Simulation summary

With r²SCAN+rVV10, we obtain for AgI3In2 (R-3, #148) a volume of 34 Å³ per atom. Calculations on Al2CaNi4 (P42/mnm, #136) with PBE yield a volume of 14 Å³ per atom. Calculations on BaBiO6V (P3, #143) with r²SCAN+U yield a volume of 16 Å³ per atom. With HSE06+D3, we obtain for β-F2Pb a volume of 17 Å³ per atom. When it is measured, the volume is 17.38 Å³/atom (diffraction). Calculations on Cs2NaBiBr6 (Fm-3m) with r2SCAN yield a volume of 38 Å³ per atom. With r2SCAN, we obtain for LuPtY2 (Pnma, #62) a volume of 27 Å³ per atom. Calculations on NdRuSi3 (I4mm, #107) with r2SCAN yield a volume of 18 Å³ per atom. With optB86b-vdW, we obtain for AsI2Lu2 (R-3m, #166) a volume of 30 Å³ per atom. Calculations on InAlO3 (P63/mmc) with r²SCAN+rVV10 yield a volume of 11 Å³ per atom. Calculations on AsCaCu (P63/mmc, #194) with r2SCAN yield a volume of 20 Å³ per atom. Calculations on BrLa2Os2 (P-6m2, #187) with r2SCAN yield a volume of 28 Å³ per atom. With PBE, we obtain for AcPt2Pb2 (I4/mmm) a volume of 26 Å³ per atom. With r2SCAN, we obtain for Ba2H5Na (Cccm, #66) a volume of 17 Å³ per atom. With r2SCAN, we obtain for Ba5Cl2F8 (R3m, #160) a volume of 21 Å³ per atom. Calculations on Co2HNi2Si8 (P4mm, #99) (nonmagnetic calculation) with r2SCAN yield a volume of 12 Å³ per atom. With r2SCAN, we obtain for BrCeClN2Th (P4mm, #99) a volume of 20 Å³ per atom.